We ran rev-vdW-DF2 on YGe2SbTe5 (P3m1, #156) (-1.5% biaxial strain in the (0001) plane) and found that its volume is 29.7 Å³/atom.
We ran MS2 on Ge3SeTe2 (P-3m1, #164) and found that its calculated smallest direct gap is 0.330 eV.
When high quartz (silicon(IV) oxide) (-0.5% uniaxial strain along [11-20]) is calculated with PBEsol, the volume is 13.8 Å³/atom. Experimentally, unstrained SiO2 (P6222) has a volume of 13.23 Å³/atom (diffraction).
We ran PBE0@PBE on ordered MoS0.25Te1.75 (Pm, #6) (+2.4% shear strain between [100] and [001]) and found that its calculated band gap is 1.61 eV.
We ran HSE06@PBE on ordered Mg0.2Cd0.8Te (Imm2, #44) and found that its calculated smallest direct gap is 1.569 eV.
When Al2NP (P-3m1) is calculated with r²SCAN, the density of states within about 0.2 eV of the Fermi level is 0.280 states/eV per atom and the mean Fermi velocity is 10.18 10⁵ m/s.
When PbSi7 (lead silicide) (Pm, #6) is calculated with r²SCAN, the shear modulus (Hill average) is 52.39 GPa, the Young's modulus (Hill average) is 129.5 GPa, the Poisson's ratio (Hill average) is 0.235, the longitudinal speed of sound in a polycrystal is 6.321 km/s, the transverse speed of sound in a polycrystal is 3.718 km/s and the elastic Debye temperature is 437.1 K.
We ran rVV10 on CuAg2Sn intermetallic (Fm-3m, #225) and found that its volume is 18.3 Å³/atom.
We ran LDA (VWN) on monoclinic indium(II) selenide (C2/m, #12) (remark: doubtful: it includes the strain energy of another functional's geometry) and found that its energy relative to the R3m structure is 3.73 meV/atom.
We ran HSE06@PBE on FeSi-type ruthenium monosilicide (+3% uniaxial strain along [111], other dimensions held) (remark: doubtful: the step to a band edge, which was taken from another method's bands, may not hold here) and found that its calculated smallest direct gap is 0.367 eV. Experiment gives unstrained RuSi (P213) a band gap of 0.31 eV (activated resistivity).
We ran PBEsol on double perovskite Ba2CuWO6 and found that its net magnetic moment is 0.09 μB/atom.
We ran EAM (force field) on Pd3Cu intermetallic (Cmmm, #65) (remark: without LO-TO splitting) and found that its highest zone-center phonon frequency is 232 cm-1.
When ZrAg intermetallic (Pm-3m, #221) is calculated with optB88-vdW, the density of states within about 0.2 eV of the Fermi level is 1.475 states/eV per atom and the mean Fermi velocity is 3.034 10⁵ m/s.
When 4H-metallic silver is calculated with GFN1-xTB (tight binding), the volume is 18.9 Å³/atom. In experiments on it, the volume is 18.04 Å³/atom (diffraction).
We ran PBE on MgScAlO4 (magnesium scandium aluminum oxide) (R3m, #160) (+1.6% uniaxial strain along [11-20]) and found that its energy relative to the unstrained cell is 1.724 meV/atom and its uniaxial stress, positive in tension is 2.746 GPa.
When CsPt2S3 (cesium platinum sulfide) (R-3m, #166) is calculated with BLYP, the mean electron effective mass is 0.65 m_e.
When SnVN2 (tin vanadium nitride) (R-3m, #166) is calculated with PBEsol, the density of states within about 0.2 eV of the Fermi level is 0.362 states/eV per atom and the mean Fermi velocity is 4.620 10⁵ m/s.
We ran PBEsol on hcp Co (P63/mmc) (+1.6% biaxial strain in the (0001) plane, other dimensions held) and found that its net magnetic moment is 1.62 μB/atom. Experimentally, unstrained Co (P63/mmc) has a saturation moment per atom of 1.72 μB (single crystal, Magnetization curves down to 2.4 K).
We ran HSE06 on yttrium orthoscandate (P6_3/mmc, #194) (+0.8% uniaxial strain along [1-100]) and found that its calculated band gap is 4.89 eV. When YScO3 (amorphous) is measured, the band gap is 6.0 eV (film).
We ran MACE-MPA-0 (machine-learned potential) on ordered Mg0.2Zn0.8O (R3m, #160) and found that its volume is 12.4 Å³/atom.
When Cu2PdH2 (I4/mmm) is calculated with vdW-DF-C09, the density of states within about 0.2 eV of the Fermi level is 0.222 states/eV per atom.
We ran WC on elemental ruthenium (at 2 GPa) and found that its density of states within about 0.2 eV of the Fermi level is 0.775 states/eV per atom and its mean Fermi velocity is 6.965 10⁵ m/s.
When Ge4SSe2Te (Pm, #6) is calculated with PBEsol (remark: doubtful), the mean electron effective mass is 0.22 m_e.
When Ag3Al5 intermetallic (P4/mmm, #123) (+2% biaxial strain in the (001) plane) is calculated with r²SCAN, the lattice constant a is 4.129 Å, the lattice constant c is 7.959 Å, the density is 5.612 g/cm³, the mean distance to the nearest neighbour is 2.862 Å, the shortest distance from Al to its first shell of neighbours is 2.857 Å and the longest distance from Al to its first shell of neighbours is 2.920 Å.